At the r2SCAN+rVV10 level, rhombohedral MoWS3Se (R3m, no. 160) shows a unit-cell parameter a of 3.204 Å, a c-axis lattice parameter of 37.86 Å, a crystallographic density Dx of 6.734 g/cm3, an average nearest-neighbour interatomic distance of 2.427 Å and a mean S–neighbor distance (3 nearest neighbors) of 2.410 Å.
According to HSE06, orthorhombic Al2In2NP3 (Pmm2, no. 25) (-1.5% [010] uniaxial strain) has a unit-cell parameter a of 3.879 Å, a b lattice parameter of 7.547 Å, a c-axis lattice parameter of 5.395 Å, a crystallographic density Dx of 4.106 g/cm3, an average nearest-neighbour interatomic distance of 2.202 Å and a shortest P–neighbor distance in the first coordination shell of 2.358 Å.
According to r²SCAN, monoclinic PbZnAsSb (Cc, no. 9) has a unit-cell parameter a of 8.735 Å, a b lattice parameter of 8.738 Å, a c-axis lattice parameter of 7.598 Å, a crystallographic density Dx of 6.563 g/cm3, an average nearest-neighbour interatomic distance of 2.579 Å and a conventional unit-cell parameter β of 125.0 °.
At the r²SCAN level, rhombohedral AlZnSbTe (R3m, no. 160) shows a unit-cell parameter a of 4.349 Å, a c-axis lattice parameter of 21.29 Å, a crystallographic density Dx of 4.881 g/cm3 and an average nearest-neighbour interatomic distance of 2.639 Å.
According to r2SCAN+D3(BJ), hexagonal Sb2Te (P-3m1, no. 164) ((0001)-plane biaxial strain: +2%) has a unit-cell parameter a of 4.393 Å, a c-axis lattice parameter of 17.32 Å, a crystallographic density Dx of 6.385 g/cm3, an average nearest-neighbour interatomic distance of 3.003 Å, a shortest Te–neighbor distance in the first coordination shell of 3.024 Å and a d_max from Te to its first coordination shell of 3.182 Å. Experiment gives unstrained Sb2Te (P-3m1) a = 4.25, c = 17.58 Å.
According to r2SCAN+D3(BJ), Hf2ZrSe2Te4 (P3m1) (+0.8% uniaxial strain along [11-20]) has a unit-cell parameter a of 3.910 Å, a c-axis lattice parameter of 19.74 Å, a crystallographic density Dx of 7.062 g/cm3, an average nearest-neighbour interatomic distance of 2.792 Å, a shortest Te–neighbor distance in the first coordination shell of 2.867 Å and a d_max from Te to its first coordination shell of 2.917 Å.
At the r²SCAN level, tetragonal Hf2GeN4 (I-42d, no. 122) (+2.4% [001] uniaxial strain) shows a unit-cell parameter a of 7.299 Å, a c-axis lattice parameter of 6.780 Å, a crystallographic density Dx of 8.931 g/cm3, an average nearest-neighbour interatomic distance of 1.918 Å, a shortest N–neighbor distance in the first coordination shell of 1.857 Å and a d_max from N to its first coordination shell of 2.167 Å.
According to r2SCAN+rVV10, rhombohedral stannic selenide (R-3m, no. 166) has a unit-cell parameter a of 3.825 Å, a c-axis lattice parameter of 19.03 Å, a crystallographic density Dx of 5.716 g/cm3, an average nearest-neighbour interatomic distance of 2.711 Å and a mean Se–neighbor distance (3 nearest neighbors) of 2.711 Å. Experimentally, SnSe2 (trigonal, P-3m1) has a density of 6.01 g/cm³.
According to r²SCAN, BaPtZn (P63/mmc) has a unit-cell parameter a of 4.446 Å, a c-axis lattice parameter of 9.121 Å, a crystallographic density Dx of 8.461 g/cm3 and an average nearest-neighbour interatomic distance of 2.856 Å.
According to r²SCAN, monoclinic AgMo3 (P2/m, no. 10) has a unit-cell parameter a of 2.657 Å, a b lattice parameter of 4.478 Å, a c-axis lattice parameter of 5.502 Å, a crystallographic density Dx of 10.28 g/cm3, an average nearest-neighbour interatomic distance of 2.657 Å and a conventional unit-cell parameter β of 102.4 °.
At the r²SCAN level, ScIrCoIn (F-43m) shows a unit-cell parameter a of 6.312 Å, a crystallographic density Dx of 10.85 g/cm3 and an average nearest-neighbour interatomic distance of 2.733 Å.
According to r²SCAN, tetragonal ZnHg3Se4 (I-42m, no. 121) has a unit-cell parameter a of 6.051 Å, a c-axis lattice parameter of 12.08 Å, a crystallographic density Dx of 7.382 g/cm3, an average nearest-neighbour interatomic distance of 2.542 Å and a mean Hg–neighbor distance (4 nearest neighbors) of 2.675 Å.
According to HSE06, rhombohedral ZnCd3STe3 (R3m, no. 160) ((11-20)-plane biaxial strain: -3%) has a unit-cell parameter a of 4.375 Å, a c-axis lattice parameter of 42.41 Å, a crystallographic density Dx of 5.634 g/cm3, an average nearest-neighbour interatomic distance of 2.629 Å, a shortest S–neighbor distance in the first coordination shell of 2.512 Å and a d_max from S to its first coordination shell of 2.648 Å.
According to r²SCAN, orthorhombic Ni3Nb (Pmmn, no. 59) has a unit-cell parameter a of 4.215 Å, a b lattice parameter of 5.065 Å, a c-axis lattice parameter of 4.511 Å, a crystallographic density Dx of 9.276 g/cm3, an average nearest-neighbour interatomic distance of 2.503 Å and a shortest Nb–neighbor distance in the first coordination shell of 2.537 Å. In experiments on it, a = 4.25, b = 5.11, c = 4.54 Å (diffraction, on the paper's own axes).
According to r2SCAN+rVV10, monoclinic Sn4HfS10 (C2/m, no. 12) has a unit-cell parameter a of 22.37 Å, a b lattice parameter of 3.653 Å, a c-axis lattice parameter of 8.755 Å, a crystallographic density Dx of 4.679 g/cm3, an average nearest-neighbour interatomic distance of 2.561 Å and a conventional unit-cell parameter β of 104.9 °.
According to r²SCAN, rhombohedral Zn3Be2SSe4 (R3m, no. 160) (at 4 gigapascals) has a unit-cell parameter a of 3.760 Å, a c-axis lattice parameter of 46.38 Å, a crystallographic density Dx of 4.933 g/cm3, an average nearest-neighbour interatomic distance of 2.264 Å, a shortest Be–neighbor distance in the first coordination shell of 2.187 Å and a d_max from Be to its first coordination shell of 2.273 Å.
At the r²SCAN level, trigonal Th2N2Se (P-3m1, no. 164) (+2% [1-100] uniaxial strain) shows a unit-cell parameter a of 4.093 Å, a c-axis lattice parameter of 7.162 Å, a crystallographic density Dx of 9.254 g/cm3, an average nearest-neighbour interatomic distance of 2.516 Å, a shortest Th–neighbor distance in the first coordination shell of 2.357 Å and a d_max from Th to its first coordination shell of 2.428 Å. Experimentally, unstrained Th2N2Se (Ce2O2S type, P-3m1) has a = 4.029, c = 7.156 Å (X-ray diffraction) and a density of 9.43 g/cm³ (X-ray density, X-ray diffraction).
At the r²SCAN level, LuCuSi (P63mc) (+2% biaxial strain in the (0001) plane) shows a unit-cell parameter a of 4.193 Å, a c-axis lattice parameter of 6.832 Å, a crystallographic density Dx of 8.514 g/cm3, an average nearest-neighbour interatomic distance of 2.579 Å, a shortest Si–neighbor distance in the first coordination shell of 2.467 Å and a d_max from Si to its first coordination shell of 2.467 Å.
According to r²SCAN, zinc metasilicate ilmenite (at 5 gigapascals) has a unit-cell parameter a of 4.720 Å, a c-axis lattice parameter of 13.63 Å, a crystallographic density Dx of 5.360 g/cm3, an average nearest-neighbour interatomic distance of 1.800 Å, a shortest Si–neighbor distance in the first coordination shell of 1.760 Å and a d_max from Si to its first coordination shell of 1.805 Å. In the lab, ZnSiO3 (ilmenite, R-3) at ambient pressure shows a = 4.746, c = 13.757 Å and a density of 5.253 g/cm³ (X-ray density, powder X-ray diffraction).
According to HSE06, cubic MgSrCs2Br6 (Fm-3m, no. 225) has a unit-cell parameter a of 11.36 Å, a crystallographic density Dx of 3.885 g/cm3 and an average nearest-neighbour interatomic distance of 2.980 Å.
At the r²SCAN level, trigonal Ga3InAs3Sb (P3m1, no. 156) shows a unit-cell parameter a of 4.158 Å, a c-axis lattice parameter of 13.74 Å, a crystallographic density Dx of 5.410 g/cm3 and an average nearest-neighbour interatomic distance of 2.510 Å.
According to r²SCAN, tetragonal In3Ru (P42/mnm, no. 136) has a unit-cell parameter a of 7.021 Å, a c-axis lattice parameter of 7.299 Å, a crystallographic density Dx of 8.224 g/cm3, an average nearest-neighbour interatomic distance of 2.669 Å, a shortest Ru–neighbor distance in the first coordination shell of 2.652 Å and a d_max from Ru to its first coordination shell of 3.098 Å. Measurements on In3Ru (P42/mnm) find a = 6.995, c = 7.236 Å (powder X-ray diffraction).
At the r²SCAN level, B2 CuPd (at 12 gigapascals) shows a unit-cell parameter a of 2.922 Å, a crystallographic density Dx of 11.32 g/cm3, an average nearest-neighbour interatomic distance of 2.530 Å, a shortest Cu–neighbor distance in the first coordination shell of 2.530 Å, a d_max from Cu to its first coordination shell of 2.530 Å and a volumetric strain of -5.765 %. Measurements on CuPd (CsCl type, Pm-3m) at ambient pressure find a = 2.99 Å.
At the r²SCAN level, orthorhombic Ta3HfSi2 (Fmm2, no. 42) shows a unit-cell parameter a of 5.088 Å, a b lattice parameter of 8.888 Å, a c-axis lattice parameter of 8.772 Å, a crystallographic density Dx of 13.02 g/cm3 and an average nearest-neighbour interatomic distance of 2.622 Å.